Simulation summary

formula; space group; system; theory; result; experimental value
CO2; P42/mnm; -; MACE-MPA-0 (machine-learned potential); volume 9.3 Å³/atom; CO2 (Pa-3): volume = 14.82 Å³/atom (150 K, diffraction)
CoNi2WO6; R3; at 2 GPa; PBE; change in volume -1.265 %; -